formula	space group	system	experiment	method	remark	result
Ta$_{2}$Mo$_{2}$Co$_{11}$Ni	Amm2	-	-	PBEsol	-	formation energy -0.19 eV/atom
Ga$_{5}$AlN$_{2}$P$_{4}$	Cm	-2% uniaxial strain along [010]	-	PBEsol	-	volume 16.7 Å³/atom
TiCrAlC	P3m1	at 2 GPa	-	PBEsol	-	density of states within about 0.4 eV of the Fermi level 0.612 states/eV per atom
InAl$_{2}$Sb$_{3}$	P3m1	at 4.5 GPa	-	LDA	-	hole mass (harmonic mean over directions) 0.146 m_e
niobium phosphide (NbP)	P6$_{3}$/mmc	started as NiAs type	-	revPBE	-	density of states within about 0.2 eV of the Fermi level 0.425 states/eV per atom
ordered PbS$_{0.5}$Se$_{0.5}$	-	2D sheet	-	PET-OMat-S (machine-learned potential)	without LO-TO splitting	highest zone-center phonon 237 cm-1
NaLiBr2	P4/mmm	-	-	GW (G0W0@PBE)	-	computed smallest direct gap 6.942 eV
GaB$_{2}$N$_{3}$	Imm2	+1.6% biaxial strain in the (001) plane, other dimensions held	-	GW (G0W0@PBEsol)	-	computed smallest direct gap 4.504 eV
MgSiO3	R3c	-	MgSiO3 (enstatite, Pbca): formation enthalpy -3.2063 eV/atom (298 K)	SCAN	doubtful: it includes the strain energy of another functional's geometry	formation energy -2.94 eV/atom
La3Ni4Si4	Immm	+1% biaxial strain in the (001) plane	-	PET-MAD-S 1.6 (machine-learned potential)	-	volume 18.6 Å³/atom
Rb$_{2}$TaNbO$_{6}$	P4/mmm	-	-	PBE0@PBE	-	computed band gap 4.01 eV
Sc6GaN7	Immm	+1% biaxial strain in the (001) plane, other dimensions held	-	PBEsol	-	mean distance to the nearest neighbour 2.219 Å; shortest distance from Ga to its first shell of neighbours 2.185 Å; longest distance from Ga to its first shell of neighbours 2.256 Å
Fe$_{5}$Co$_{2}$Pt$_{2}$Ni	P4/mmm	-2% uniaxial strain along [110]	-	PBEsol	-	density of states within about 0.2 eV of the Fermi level 0.812 states/eV per atom; spin polarisation near the Fermi level -52.64 %; largest spin moment on one atom 2.725 μB; energy relative to the unstrained cell 2.878 meV/atom; uniaxial stress, positive in tension -3.640 GPa
AgIn2	I4/mmm	started as Fmmm	-	WC	doubtful: it includes the strain energy of another functional's geometry	energy relative to the I4/mmm structure 0.36 meV/atom
Ag4CuInSn2	Pm	-	-	PET-OMat-S (machine-learned potential)	-	lowest optical phonon at the zone centre (negative if imaginary) 34.42 cm⁻¹
MgCdZn$_{2}$S$_{4}$	P3m1	-0.75% uniaxial strain along [11-20]	-	SevenNet-l3i5 (machine-learned potential)	-	volume 22.3 Å³/atom
YBi$_{2}$O$_{4}$Cl	P4/mmm	+2.25% biaxial strain in the (110) plane, other dimensions held	-	PBEsol	-	mean distance to the nearest neighbour 2.402 Å; shortest distance from Cl to its first shell of neighbours 3.391 Å; longest distance from Cl to its first shell of neighbours 3.889 Å
aluminum sulfide (Al$_{2}$S$_{3}$)	R$\bar{3}$	-	-	CHGNet 0.3.0 (machine-learned potential)	-	volume 17.7 Å³/atom
nickel orthotellurate (Ni$_{3}$TeO$_{6}$)	R3	-	ordered moment 1.93 μB (for Ni, taken as equal on the three Ni sites, at 1.5 K, by neutron diffraction, on a powder)	PBEsol	-	largest spin moment on one atom 1.460 μB
Ag$_{2}$Cu$_{2}$OS	Cmm2	-3% uniaxial strain along [100], other dimensions held	-	PBE	-	mean distance to the nearest neighbour 1.976 Å; shortest distance from S to its first shell of neighbours 2.105 Å; longest distance from S to its first shell of neighbours 2.336 Å
zinc oxide (ZnO)	-	+1% uniaxial strain along [11-20], other dimensions held	unstrained ZnO (P63mc): band gap 3.35 eV (300 K)	PBE	-	computed band gap 0.71 eV
MoSSe	-	2D sheet, -1% biaxial strain in its plane	-	PBE	doubtful	electron affinity 3.50 eV
Mo$_{2}$S$_{2}$SeTe	P3m1	-	-	PBE+rVV10L	-	volume 20.5 Å³/atom
Ga$_{3}$AsP$_{2}$O$_{12}$	C2	+0.8% biaxial strain in the (001) plane	-	r2SCAN	-	electron effective mass 0.58 m_e